First-principles data

Cd₅PbSSe₅ (R3, rhombohedral), at the lattice parameters of Cd₅HgSSe₅ by WC (remark: doubtful: a control may not isolate what it is meant to, or may not be quite as described) -> calculated smallest direct gap 1.456 eV
HgSn₂Te₆Zn₃ (P3m1, trigonal) by PBEsol0 -> calculated smallest direct gap 1.518 eV
ZnAlPSe (R3m), +1.6% biaxial strain in the (0001) plane by HSE -> calculated smallest direct gap 2.950 eV
AsFO (P-1, triclinic), P = 4 GPa by vdW-DF-cx -> calculated smallest direct gap 3.955 eV
Bi4O7 (P-1), +3% biaxial strain in the (100) plane, other dimensions held by LDA -> calculated smallest direct gap 1.307 eV [experimental value: unstrained Bi4O7 (P-1): band gap = 1.82 eV (powder, UV-vis diffuse reflectance)]
BaNiO₃ (P6₃mc, hexagonal) by optB86b-vdW -> calculated smallest direct gap 1.257 eV
InN₄ScY₂ (Cmmm, orthorhombic), P = 5 GPa by HSE -> calculated smallest direct gap 1.901 eV
bixbyite In2O3 (Ia-3), -1.5% biaxial strain in the (111) plane by HSE -> calculated smallest direct gap 2.697 eV [experimental value: unstrained In2O3 (cubic bixbyite, Ia-3): band gap = 2.7 eV (single crystal, photoemission)]
Cl₆HfRb₂ (P-3m1, trigonal) by CAM-B3LYP -> calculated smallest direct gap 8.529 eV
AlAs₄B₂In (Pmm2, orthorhombic) by GW (G₀W₀@r²SCAN) -> calculated smallest direct gap 0.907 eV
K2SrSnS4 (I-42m), -4.5% biaxial strain in the (001) plane, other dimensions held by WC -> calculated smallest direct gap 2.356 eV
delafossite AgAlO₂ (R-3m, rhombohedral), P = 6 GPa by TASK -> calculated smallest direct gap 3.897 eV
Zn4SeS2Te (I-4), +2% biaxial strain in the (100) plane, other dimensions held by HISS -> calculated smallest direct gap 2.843 eV
SrCaAuAs (F-43m), on the lattice of SrCaAuSb by evGW0@r²SCAN -> calculated smallest direct gap 0.726 eV
AgCl₆CsSn (P312, trigonal), +6.75% shear, axes [11-20] and [1-100] by SOGGA11 -> calculated smallest direct gap 1.933 eV
wurtzite BeS (P63mc), -1.5% biaxial strain in the (11-20) plane by HSE -> calculated smallest direct gap 6.133 eV
Cl₃CuZn (Cmc2₁, orthorhombic) by RS-DDH -> calculated smallest direct gap 4.104 eV
AlVO4 (F-43m) by HISS -> calculated smallest direct gap 6.031 eV
Zr2Pt2GaSb (I-42d) by r²SCAN -> calculated smallest direct gap 1.207 eV
BrCl₃Se₂Sr₄ (Cm, monoclinic) by GLLB-SC -> calculated smallest direct gap 6.387 eV
MoS₄Sn (R3m, rhombohedral) by HSE06+D3(BJ) -> calculated smallest direct gap 1.514 eV
CaCl₄CsRb (I4mm, tetragonal) by r²SCANh+SOC -> calculated smallest direct gap 6.429 eV
MgO₄Sc₂ (R3m, rhombohedral) by SCAN+rVV10 -> calculated smallest direct gap 4.594 eV
Pb₂Se₃TeZn₂ (Cm, monoclinic) by HSE -> calculated smallest direct gap 1.601 eV
Rb4HCl2Br (P2/m), +1% uniaxial strain along [100], other dimensions held by evGW@r²SCAN -> calculated smallest direct gap 7.149 eV
β-cristobalite-type GeO2 (I-42d), +1% biaxial strain in the (001) plane by WC -> calculated smallest direct gap 3.995 eV [experimental value: unstrained GeO2 (rutile, P42/mnm): band gap = 4.68 eV]
COSe (R3m) by r²SCAN+D3(BJ) -> calculated smallest direct gap 4.442 eV
Ba₂GaO₆V (Fm-3m, cubic) by GGA-PBEsol -> calculated smallest direct gap 1.605 eV
Pb₃S₄Se₂Sn₃ (P3m1, trigonal), -1% uniaxial strain parallel to [0001] by LAK (remark: doubtful: it relaxed to a cell whose proportions differ from the given one's by over 8%) -> calculated smallest direct gap 1.016 eV
BaCa₂P₂ (P-3m1, trigonal), +3% uniaxial strain parallel to [11-20] by SCAN -> calculated smallest direct gap 1.831 eV
Cd₂Pb₂SSe₃ (R3m, rhombohedral) by HSEsol -> calculated smallest direct gap 1.118 eV
Ca2LaNbO6 (R3), +2% biaxial strain in the (0001) plane by WC -> calculated smallest direct gap 3.801 eV